[r2SCAN meta-GGA] orthorhombic Sc-Ni-Zn compound ScNiZn (1 1 2) [Pnma], without spin polarization: WF = 3.91 eV
[r2SCAN+rVV10] cubic Os-Al compound OsAl (1 1 0) [Pm-3m]: WF = 4.98 eV
[r2SCAN meta-GGA] hexagonal Mn-Fe-Ga compound MnFeGa (11-20) [P6_3/mmc]: WF = 4.66 eV
[r2SCAN meta-GGA] orthorhombic hafnium copper silicide Hf3Cu4Si4 (1 2 1) [Immm]: WF = 4.38 eV
[r2SCAN+rVV10] orthorhombic Pt-Sn-Bi compound Pt3SnBi2 (1 0 0) [Cmcm]: WF = 4.37 eV
[DFT (PBEsol)] cubic Sc-Os-Ir compound Sc2OsIr (3 1 1) [Fm-3m]: WF = 3.57 eV
[r2SCAN meta-GGA] tetragonal Ta-Ni compound Ta3Ni2 (0 0 1) [I4/mmm], without spin polarization: WF = 4.74 eV
[r2SCAN+rVV10] orthorhombic nickel boride Ni3B (1 2 0) [Pnma], without spin polarization: WF = 4.87 eV
[r2SCAN meta-GGA] orthorhombic hafnium iridium nitride Hf3IrN (0 1 1) [Cmcm]: WF = 3.75 eV
[r2SCAN meta-GGA] orthorhombic Th5AsSe4 (0 1 0) [Immm]: WF = 2.70 eV
[r2SCAN+rVV10] bcc Y [Im-3m], (100) surface: WF = 2.87 eV [experiment: Y (P63/mmc): work function 3.1 eV (photoelectric measurement)]
[r2SCAN+rVV10] monoclinic scandium titanium silicide Sc2Ti3Si4 (3 0 -2) [P2_1/c]: WF = 3.94 eV